Simulation summary

Pt₃S₂Se₄ (#164) (-0.75% [112̄0] uniaxial strain) was studied in PBE+D3(BJ), where its calculated E_gap equals 0.00 eV.
ScPb₂NbO₆ (#38) (-1.5% biaxial strain in (001), no Poisson relaxation) was studied in DFT-PBEsol, where its harmonic mean of the directional hole effective masses equals 0.533 m₀, its E_strain equals 6.356 meV atom⁻¹ and its average in-plane normal stress (+ tensile, − compressive) equals -4.937 GPa.
Within DFT-PBE, a sheet of Sb4Ga2Se6Te3 (+1% biaxial strain in its plane) is found to have an E_strain of 0.561 meV atom⁻¹ and an avg. in-plane σ_2D (tension > 0) of 0.407 N/m.
SrCaTi₂O₆ (#121) ((001) plane strained biaxially by -1.6%) was studied in DFT-PBEsol, where its volume per atom equals 11.2 Å3/atom.
Sr2HfTiO6 (Pmm2) was studied in MACE-MPA-0 (machine-learned potential), where its volume per atom equals 13.4 Å3/atom.
WSi₃O₈ (#12) was studied in DFT (r2SCAN) (remark: doubtful: it includes the strain energy of another functional's geometry), where its E_form equals -2.49 eV per atom.
Within DFT-PBEsol, NiAs-type TiAs (P63/mmc) (-0.8% biaxial strain in the (0001) plane) is found to have a volume per atom of 17.0 Å3/atom.
Within DFT-PBE, InBAs₂ (#115) ((001) plane strained biaxially by +3%) is found to have a frequency of the lowest Γ-point optical mode (negative values denote imaginary frequencies) of 79.25 cm^-1.
Within PET-MAD-S 1.6+D3(BJ) (machine-learned potential), ordered ZrBr₁.₅Cl₂.₅ (#1) ((001) plane strained biaxially by +2%) is found to have a volume per atom of 30.2 Å3/atom.
Within PET-OMat-S (machine-learned potential), ordered Hg₀.₅Zn₀.₅S (#156) is found to have a bulk modulus B of 57 GPa.
Within DFT (LDA), ordered Zr₀.₅Ti₀.₅Si (#26) ((001) plane strained biaxially by +1.2%) is found to have a DOS within ~0.2 eV of E_F of 0.299 states/eV per atom.
GeSi2O6 (C2) (+2.4% uniaxial strain along [001]) was studied in GW (G₀W₀@PBEsol), where its calculated E_gap equals 7.79 eV.
R-Nb₂O₅ ((001) plane strained biaxially by +1%) was studied in DFT (LDA), where its volume per atom equals 13.8 Å3/atom. In experiments on unstrained Nb2O5 (C2/m), the volume is 14.64 Å³/atom (diffraction).
ZrRu3Si2Ge2 (Pm) was studied in TPSS (remark: doubtful: it includes the strain energy of another functional's geometry), where its E_form equals -0.35 eV per atom.
Within DFT-PBE, Sn₂GeS₃ (#164) (remark: doubtful) is found to have a second-order elastic constant C44 of 49.98 GPa, an isotropic Poisson ratio (VRH) of 0.244, a polycrystalline longitudinal sound velocity of 4.635 km s⁻¹, a shear sound speed (polycrystalline) of 2.698 km s⁻¹ and a Debye temperature (elastic) of 312.1 K.
Within GFN1-xTB (tight binding), GaB₄P₅ (#8) ((001) plane strained biaxially by +2.4%) is found to have a CBM effective mass of 0.09 m₀.
Sc₂AlN₃ (#164) (-1% [112̄0] uniaxial strain) was studied in DFT (r2SCAN), where its calculated lowest direct band-gap energy E_dir equals 1.652 eV.
B1 PbSe was studied in GW (G₀W₀@PBE), where its calculated lowest direct band-gap energy E_dir equals 0.594 eV. Experimentally, it has a smallest direct gap of 0.29 eV (rocksalt, 300 K).
ordered WSe₁.₇₅Te₀.₂₅ (#8) ((100) plane strained biaxially by -2.4%) was studied in PBE+D3(BJ) (remark: doubtful), where its harmonic mean of the directional hole effective masses equals 0.594 m₀.
cubic BaCl₂ (#225) (+0.75% [001] uniaxial strain) was studied in DFT (LDA) (remark: doubtful), where its CBM effective mass equals 0.84 m₀.
Within DFT-PBE, InAlPSb (#156) is found to have a volume per atom of 28.0 Å3/atom.
In2GaAlS6 (R3) was studied in DFT-PBE, where its CBM effective mass equals 0.11 m₀.
GaAlO3 (R32) was studied in DFT-PBE, where its CBM effective mass equals 0.30 m₀.
Within DFT-PBE, TaSi₂C₃ (#156) is found to have a volume per atom of 11.8 Å3/atom.